wolframite-type iron(II) tungstate, +1.5% (001) biaxial strain / MACE-MPA-0 (machine-learned potential) / volume: 12.3 Å³/atom [experiment: unstrained FeWO4 (P2/c): volume 11.31 Å³/atom (diffraction)]
La4Zn4Al3In (Pm), -1.5% uniaxial strain along [100] / HSE06 hybrid DFT / computed band gap: 0.00 eV